{"compound": "intermetallic Zr2Ag", "space_group": "I4/mmm", "method": "DFT-r2SCAN", "mean atomic volume [Å^3/atom]": 21.3, "measured": "volume = 21.08 Å³/atom (diffraction)"}